Calculations on fluorite calcium fluoride (+1.5% [110] uniaxial strain) with r²SCAN (remark: without LO-TO splitting) yield a top zone-centre optical mode of 329 1/cm. In experiments on unstrained CaF2 (fluorite, Fm-3m), the highest zone-centre phonon is 323 cm⁻¹ (single crystal, 300 K, Raman spectroscopy).